Computed values

- Ag1 In1 S2 (R-3m, #166): PBE (remark: doubtful: the gap is so narrow that the bands may be crossed or inverted) theoretical minimum vertical band gap 0.198 eV [measured: Ag1 In1 S2 (chalcopyrite, I-42d): band gap 1.91 eV (300 K, direct, photoconductivity)]
- O3 Pb1 Ti1 (Pm-3m, #221), in the PbZrO3 lattice: r2SCAN theoretical minimum vertical band gap 2.023 eV
- SrCl2 (Pnnm), on the lattice of CaCl2: HSEsol theoretical minimum vertical band gap 6.867 eV [measured: unstrained SrCl2 (Fm-3m): band gap 7.5 eV]
- ordered Zr0.5Hf0.5O2 (R-3m, #166), in the ZrTiO4 lattice: PBE theoretical minimum vertical band gap 3.897 eV
- ordered Ga0.75Al0.25P (Amm2, #38), biaxially strained by +1% in the (001) plane: PBE0@PBE theoretical minimum vertical band gap 2.942 eV
- Pb1 S1 Se1 Sn1, two-dimensional crystal, isotropic in-plane strain of +0.75%: HSE06@PBE theoretical minimum vertical band gap 1.189 eV
- ordered ZnS0.5Se0.5 (Cm, #8), sheared by +5.4% between the [001] and [010] axes: PBEsol theoretical minimum vertical band gap 1.490 eV
- R-Nb2O5, +1% strain applied along the [010] axis: HSE06@PBE theoretical minimum vertical band gap 4.862 eV [measured: unstrained Nb2O5 (orthorhombic T-phase, Pbam): band gap 3.42 eV (powder, UV-vis spectroscopy)]
- ZnMgO2 (P4/nmm): PBE theoretical minimum vertical band gap 1.278 eV [measured: ZnMgO2 (alloy, P63mc): band gap 4.5 eV (film)]
- cubic SrTiO3, +1.5% strain applied along the [001] axis: GW (G0W0 from PBE) theoretical minimum vertical band gap 3.510 eV [measured: unstrained SrTiO3 (cubic perovskite, Pm-3m): smallest direct gap 3.75 eV]
- Al2 Ga4 In1 N8 Y1 (Pm, #6), +1.2% strain applied along the [100] axis: PBE0@PBE theoretical minimum vertical band gap 3.262 eV
- Se2 Zr1 (Pbcn, #60): HSE06@PBE theoretical minimum vertical band gap 0.940 eV [measured: Se2 Zr1 (P-3m1): smallest direct gap 1.61 eV]
- ordered W0.5Mo0.5Te2 (P-6m2, #187): PBEsol theoretical minimum vertical band gap 0.898 eV
- ordered Ba0.5Sr0.5TiO3 (I4mm, #107): rSCAN theoretical minimum vertical band gap 2.151 eV [measured: Ba0.5Sr0.5TiO3 (alloy, Pm-3m): smallest direct gap 3.96 eV (film, optical transmittance)]
- ZrTi3O8 (Pmmm): PBE theoretical minimum vertical band gap 1.928 eV
- Cu2O (Pn-3m), at 2 GPa: TPSS theoretical minimum vertical band gap 0.570 eV [measured: Cu2O (cuprite, Pn-3m) at ambient pressure: band gap 2.0 eV]